DFT results

Ruddlesden-Popper Ba2SnO4 (space group I4/mmm), +2% uniaxial strain along [110], other dimensions held
functional: r2SCANh
computed Eg^dir: 4.505 eV
median of the optical transition energies: 9.904 eV

intermetallic ZrAu₄ (space group I4/m), +1% equibiaxial strain in (001)
functional: HSEsol+SOC
computed E_gap: 0.00 eV

Y₂O₂Te (space group I4/mmm), +2% equibiaxial strain in (110)
functional: EV93
remark: doubtful
CBM effective mass: 1.63 m_e

HgZn₃S₃Te (space group R3m)
functional: PET-MAD-S 1.6 (machine-learned potential)
lowest q = 0 optical phonon frequency ν_opt (minus sign if imaginary): 18.47 cm⁻¹

LiBi₂NbO₆ (lithium bismuth niobium oxide) (space group R3)
functional: MACE-MPA-0 (machine-learned potential)
cell volume per atom: 14.2 Å³/atom

VCo₆Ge₆ (vanadium cobalt germanide) (space group P6/mmm), keeping the HfCo₆Ge₆ lattice
functional: optB86b-vdW
average DOS within approximately ±0.4 eV of the Fermi level: 0.878 states/eV per atom
spin polarisation in the vicinity of the Fermi level: 7.60 %
largest single-site spin moment (m_max): 1.342 μ_B

Eu₂Au₄GaGe₃ (europium gold gallium germanide) (space group P-4m2)
functional: MACE-MPA-0 (machine-learned potential)
lowest q = 0 optical phonon frequency ν_opt (minus sign if imaginary): 28.68 cm⁻¹

intermetallic Ti₈Cr (space group I4/mmm)
functional: PBEsol
cell volume per atom: 15.9 Å³/atom

Cd₃Pb₄S₃Se₄ (space group R3m)
functional: PBEsol
cell volume per atom: 24.5 Å³/atom

La₂GeBr₂ (space group P-3m1)
functional: vdW-DF-C09
bulk modulus K: 33 GPa

intermetallic MoRuCoAl (space group Pmmm), keeping the TaRuCoAl lattice
functional: PBEsol
mean nearest-neighbour distance: 2.597 angstrom
average nearest-neighbor distance at the 8-coordinate Mo site: 2.608 angstrom

VSnS3Se (space group Ima2), -2% biaxial strain in the (001) plane
functional: HSE06
average DOS within approximately ±0.4 eV of the Fermi level: 0.207 states/eV per atom
spin polarisation in the vicinity of the Fermi level: 65.14 %
largest single-site spin moment (m_max): 1.158 μ_B

NiCo₃Ge₃Si (space group R3), -2.4% equibiaxial strain in (10-10)
functional: HSE06
cell volume per atom: 11.3 Å³/atom

Mg5CuIn (space group P4/mmm)
functional: GAM
ΔHf: 0.14 eV/atom

C₄H₁₂F₄O₂Te₂Pb₂ (space group P-1), at 4.5 gigapascals
functional: HSE06
CBM effective mass: 0.72 m_e

Ti₆Ga₂Se (titanium gallium selenide) (space group Fm-3m)
functional: SG4
remark: doubtful: the gap is so narrow that the bands may be inverted
hole effective mass mh* harmonically averaged over directions: 0.694 m_e

intermetallic V₂In (space group Cmcm)
functional: PBEsol
cell volume per atom: 15.4 Å³/atom

CuAl2 (space group I4/mmm)
functional: r²SCAN
cell volume per atom: 14.2 Å³/atom
experiment: CuAl2 (I4/mcm): volume = 14.96 Å³/atom (diffraction)

SrRh₆Sn₃As (strontium rhodium tin arsenide) (space group P-6m2)
functional: PBEsol
average DOS within approximately ±0.4 eV of the Fermi level: 0.442 states/eV per atom

intermetallic Sc₃Mn₂Pd (space group P4/mmm), keeping the Ti₃Mn₂Pd lattice
functional: OFR2
average DOS within approximately ±0.2 eV of the Fermi level: 0.903 states/eV per atom
spin polarisation in the vicinity of the Fermi level: -71.34 %
largest single-site spin moment (m_max): 1.444 μ_B

Pb₂CdSTe₂ (space group I4/mmm)
functional: SevenNet-0 (machine-learned potential)
ΔHf: -0.40 eV/atom

C4H12P10S8 (space group P-1), at 1 GPa
functional: PET-MAD-S 1.6+D3(BJ) (machine-learned potential)
remark: doubtful: it relaxed to a cell whose proportions differ from the given one's by over 8%; without LO-TO splitting
top zone-centre optical mode: 2675 cm⁻¹

C₆H₆In₂F₂O₄ (space group P-1), at 1 gigapascals
functional: r2SCANh
computed E_gap: 4.24 eV

Na₂MnSnSe₄ (sodium manganese tin selenide) (space group I-4), +2.4% strain applied along the [001] axis
functional: HSE06
magnetization M: 0.00 Bohr magnetons per atom

W5TiN6 (space group P3m1)
functional: MACE-MPA-0 (machine-learned potential)
cell volume per atom: 11.8 Å³/atom

C₁₁H₇AuIN (space group P-1), at 4 gigapascals
functional: rVV10
remark: doubtful: the cell isn't fully relaxed
computed E_gap: 2.04 eV

Mo₃RuCN (space group Imm2), -1% strain applied along the [100] axis
functional: MACE-MPA-0 (machine-learned potential)
strain energy: 1.120 meV atom⁻¹
tension-positive uniaxial stress: -2.921 GPa

InGa₄P₄Sb (space group Imm2), -1% equibiaxial strain in (001)
functional: HSE06
a-axis length: 3.949 angstrom
unit-cell edge length b: 20.02 angstrom
c-axis lattice parameter: 5.698 angstrom
density: 4.713 g/cm3
mean nearest-neighbour distance: 2.405 angstrom
distance from antimony to the closest atom in its first coordination shell: 2.608 angstrom

Li₂CdSnS₄ (lithium cadmium tin sulfide) (space group I-42m)
functional: SevenNet-0 (machine-learned potential)
lowest q = 0 optical phonon frequency ν_opt (minus sign if imaginary): 69.15 cm⁻¹

intermetallic TiMn₄Al (space group F-43m), (111) plane strained biaxially by -4.5%, remaining dimensions unchanged
functional: r²SCAN
reflectance (589 nm): 69.09 %
RI at 589 nm: 3.680
imaginary part of the refractive index at 589 nm: 5.071
RI at 193 nm: 1.122
imaginary part of the refractive index at 193 nm: 2.737

Zr₃TaC₂N₂ (space group R-3m), (0001) plane strained biaxially by +2%, remaining dimensions unchanged
functional: r²SCAN
mean nearest-neighbour distance: 2.306 angstrom
distance from zirconium to the closest atom in its first coordination shell: 2.313 angstrom
maximum first-shell Zr–neighbour separation r_max: 2.373 angstrom

Cd₃MgS₂Se₂ (space group R-3m)
functional: MACE-MPA-0 (machine-learned potential)
cell volume per atom: 21.6 Å³/atom